DFT results

compound & space group & case & theory & remark & result & expt. \\
\hline
HfTiAsSb & P63mc & - & r²SCAN & - & mean atomic volume 21.1 Å³/atom & - \\
V2TeSe6 & P-31m & - & rev-vdW-DF2 & - & min. optical phonon freq. at Γ (imag. as negative) -119.3 1/cm & - \\
Na3RhO4 & I4/mmm & - & r²SCAN & - & net magnetic moment μ 0.25 μ_B/atom & - \\
CuCo & #51 & - & TM & - & density of states N(E) averaged over approximately EF ± 0.2 eV 0.745 states/eV per atom; mean carrier speed at the Fermi energy 3.191 10⁵ m/s; spin polarization near the Fermi level -56.27 %; maximum local spin moment 1.735 μ_B & - \\
Ca2Ti2SnO8 & #12 & +3% axial strain along [001] at fixed cross-section & HSE & doubtful & electron effective mass m* 1.96 m_0 & - \\
FePt3 & #139 & biaxial ε∥ = -0.75%, (001) plane & HSE & doubtful & mean atomic volume 14.7 Å³/atom & unstrained FePt3 (Pm-3m): volume 14.42 Å³/atom (diffraction) \\
TaCo8 & #139 & FM ordering & r²SCAN & - & net magnetic moment μ 1.29 μ_B/atom & - \\
ordered Sc0.75In0.25N & #221 & biaxial ε∥ = -1%, (001) plane & DFT-LDA & - & energy difference ΔE with respect to the unstrained lattice 3.236 meV atom⁻¹; avg. in-plane stress (+ = tension) -4.711 GPa & - \\
Cs2CaMn2Te4 & #12 & biaxial ε∥ = +2.4%, (010) plane & CAM-B3LYP & - & computed band gap 5.55 eV & - \\
Ca2PdAu3In2 & #156 & at 4 GPa & r2SCAN+SOC & - & density of states N(E) averaged over approximately EF ± 0.2 eV 0.450 states/eV per atom & - \\
In7Te10 & #155 & at 6 GPa & r²SCAN & - & relative change in volume ΔV/V0 -17.50 % & - \\
ZnSnAsP & #24 & +2.4% axial strain in the [100] direction & HSE & - & mean atomic volume 24.2 Å³/atom & - \\
Be4FeSn & #216 & - & BEEF-vdW & - & min. optical phonon freq. at Γ (imag. as negative) 195.9 1/cm & - \\
ordered SnS1.5Te0.5 & #156 & -1.5% axial strain in the [1-100] direction & DFT-LDA & - & density of states N(E) averaged over approximately EF ± 0.2 eV 0.271 states/eV per atom & - \\
Lu3PBi2 & P-3m1 & -2.25% biaxial strain in the (0001) plane & TASK & - & density of states N(E) averaged over approximately EF ± 0.2 eV 0.174 states/eV per atom & - \\
delafossite copper scandium oxide & #166 & - & GGA-PBEsol & doubtful & direction-averaged hole mass mh (harmonic mean) 0.900 m_0 & - \\
Pd2Pb & #194 & - & HSE03 & - & computed band gap 0.00 eV & - \\
C5OsSe5 & C2/c & - & r2SCAN+rVV10 & - & D_calc 3.814 g/cm³; mean nearest-neighbor separation 1.705 Å; lattice parameter a 13.72 Å; cell parameter along the b axis 7.817 Å; unit-cell parameter c 11.48 Å; β (conventional cell) 114.1 deg & - \\
Sb4SSeTe4 & - & sheet, +1% uniaxial strain along a shortest lattice vector & r²SCAN & - & lateral strain ε_lat (in-plane) -0.574 % & - \\
CaMn2O3 & #71 & - & GGA-PBEsol & - & computed band gap 0.00 eV & - \\
BaPdZn3 & #221 & at 4 GPa & HSEsol & - & density of states N(E) averaged over approximately EF ± 0.2 eV 0.348 states/eV per atom & - \\
PdNiIn2Bi & #156 & biaxial ε∥ = +2.25%, (10-10) plane & HSE12s & - & computed band gap 0.00 eV & - \\
Pt4Cd3Al & #139 & - & optPBE-vdW & - & computed band gap 0.00 eV & - \\
scandium monotelluride & #194 & biaxially strained by +2% in the (0001) plane, cell otherwise fixed & r²SCAN & - & mean nearest-neighbor separation 2.958 Å; minimum distance from Sc to its nearest neighbors 2.936 Å; distance from Sc to its farthest first-shell neighbor 3.023 Å & - \\
La2Ir3InSi4 & #115 & at 1.5 GPa & DFT-LDA & doubtful & density of states N(E) averaged over approximately EF ± 0.2 eV 0.635 states/eV per atom & - \\
CoAu2CuIn2 & #156 & - & GGA-PBEsol & - & mean atomic volume 16.2 Å³/atom & - \\
C14H18Cu2Cl4N2 & #12 & keeping the C14H18Au2Cl4N2 lattice & HSE06+D3 & - & computed band gap 1.49 eV & - \\
RbPrTe2 & #166 & - & r²SCAN & - & mean atomic volume 40.5 Å³/atom & - \\
ordered Cd0.75Hg0.25S0.75Se0.25 & #123 & - & SOGGA & - & reflectance R at λ = 589 nm 33.95 %; 589 nm refractive index 3.720; absorption index k at 589 nm 0.501; 193 nm refractive index 1.230; absorption index k at 193 nm 1.776 & - \\
La2PtGa10 & I4/mmm & - & MACE-MPA-0 (machine-learned potential) & without LO-TO splitting & highest Γ-point phonon frequency 241 1/cm & - \\
CdBe7S5Se3 & #156 & - & vdW-DF2 & - & electron effective mass m* 1.06 m_0 & - \\
manganese mononitride & #139 & - & r2SCAN+SOC & - & density of states N(E) averaged over approximately EF ± 0.4 eV 0.298 states/eV per atom; maximum local spin moment 3.419 μ_B; largest orbital moment magnitude on any atom 0.004 μ_B & MnN (theta-MnN, tetragonally distorted NaCl type, I4/mmm): ordered moment 3.3 μB (for Mn, 300 K, neutron powder diffraction) \\